DFT (PBEsol) gives NiCu (space group P-6m2) a volume of 11 Å³/atom. DFT (PBE) predicts that Cd3 In2 O8 Si1 (space group Cm) (+2% biaxial strain in the (100) plane) has an energy relative to the unstrained cell of 4.483 meV/atom and a mean in-plane stress, positive in tension of 2.703 GPa. revPBE+D3(BJ) predicts that Ge1 O4 Si1 (space group Cmmm) (-0.8% uniaxial strain along [100]) has a volume of 9 Å³/atom. SevenNet-l3i5+D3(BJ) (machine-learned potential) gives Al6 Hf1 O12 Sr1 (space group C2) (-1.5% biaxial strain in the (001) plane) an energy relative to the unstrained cell of 2.368 meV/atom and a mean in-plane stress, positive in tension of -2.240 GPa. PBE+D3(BJ) gives Ga4 S1 Se2 Te1 (space group P3m1) a formation energy of -0.5 eV/atom. DFT (r2SCAN) gives Si3 Ta1 V4 (space group I4/mcm) a density of states within about 0.4 eV of the Fermi level of 0.701 states/eV per atom. PBEsol0 predicts that Li1 Na1 Se6 Ta2 (space group R32) (remark: doubtful: a single step from semilocal orbitals may not be sound here) has a calculated smallest direct gap of 0.691 eV. optB86b-vdW gives rutile TiO<sub>2</sub> (+3% biaxial strain in the (100) plane) a calculated band gap of 1.8 eV. In experiments on unstrained TiO2 (rutile, P42/mnm), the band gap is 2.9 eV (indirect). DFT (PBE) predicts that Fe1 Ni1 Pd1 Pt1 (space group Pmmm) has a density of states within about 0.2 eV of the Fermi level of 0.806 states/eV per atom, a mean Fermi velocity of 3.064 10⁵ m/s, a spin polarisation near the Fermi level of -58.19 % and a largest spin moment on one atom of 3.254 μB. MACE-MPA-0 (machine-learned potential) gives Al1 Ga7 N2 P6 (space group R3m) a shear modulus (Hill average) of 43.40 GPa, a Young's modulus (Hill average) of 111.9 GPa, an elastic constant C11 of 149.3 GPa, an elastic constant C12 of 58.96 GPa, an elastic constant C13 of 51.96 GPa and an elastic constant C33 of 173.8 GPa. PET-OMat-S (machine-learned potential) gives Ta2CrSi6 (space group C222) a volume of 14 Å³/atom. SevenNet-l3i5 (machine-learned potential) gives Ge2 O8 Si1 Zr1 (space group P3) a formation energy of -2.3 eV/atom. DFT (PBEsol) gives As2 Ga1 In1 (space group Aem2) an energy relative to the Pmn21 order of -3.052 meV/atom. DFT (PBEsol) gives Na1 Ni1 O2 (space group P-1) a largest spin moment on one atom of 0.657 μB. In the lab, Na1 Ni1 O2 (monoclinic Jahn-Teller distorted layered structure, C2/m) shows an ordered moment of 1 μB (powder, for Ni, neutron diffraction). PET-OMat-S (machine-learned potential) predicts that HfNb3Si4 (space group Pm) (-1.2% uniaxial strain along [100]) has a volume of 16 Å³/atom. DFT (PBEsol) gives Ba4BiSb (space group I4mm) (-3% biaxial strain in the (001) plane) an energy relative to the unstrained cell of 11.12 meV/atom and a mean in-plane stress, positive in tension of -1.424 GPa. DFT (PBEsol) predicts that Al1 As1 In1 P1 (space group R3m) (-1.5% biaxial strain in the (0001) plane) has a volume of 24 Å³/atom. DFT (PBEsol) predicts that CdZnSe2 (space group Cm) has an electron effective mass of 0.07 m_e. GW (G0W0@PBE) gives 4H-SiC (-1.2% biaxial strain in the (0001) plane) a calculated band gap of 3.0 eV. As measured, unstrained SiC (4H, P63mc) has a band gap of 3.2 eV (300 K). DFT (PBEsol) gives monoclinic NaOH (space group P2<sub>1</sub>/m) (-1.5% uniaxial strain along [010]) a lattice constant a of 3.429 Å, a lattice constant b of 3.329 Å, a lattice constant c of 5.702 Å, a density of 2.134 g/cm³, a mean distance to the nearest neighbour of 1.429 Å and a shortest distance from Na to its first shell of neighbours of 2.319 Å. Experimentally, unstrained NaOH (Cmcm) has a density of 2.03 g/cm³. DFT (PBEsol) gives δ-TiN (+1.5% biaxial strain in the (001) plane, other dimensions held) a mean distance to the nearest neighbour of 2.102 Å, a shortest distance from Ti to its first shell of neighbours of 2.102 Å and a longest distance from Ti to its first shell of neighbours of 2.134 Å. DFT (PBE) gives Sr2FeOsO6 (space group I4/mmm) (remark: doubtful: the run may have ended in a false, metastable or unconverged electronic or spin state) a magnetic moment of 0.2 μB/atom. DFT (PBEsol) gives F8 Mg3 Zn1 (space group Pmmm) (remark: without LO-TO splitting) a highest zone-center phonon of 515 cm-1. DFT (PBE) predicts that YbReMnSb2 (space group P3m1) has a lattice constant a of 3.974 Å, a lattice constant c of 8.436 Å, a density of 9.468 g/cm³, a mean distance to the nearest neighbour of 2.736 Å, a shortest distance from Sb to its first shell of neighbours of 2.651 Å and a longest distance from Sb to its first shell of neighbours of 2.740 Å.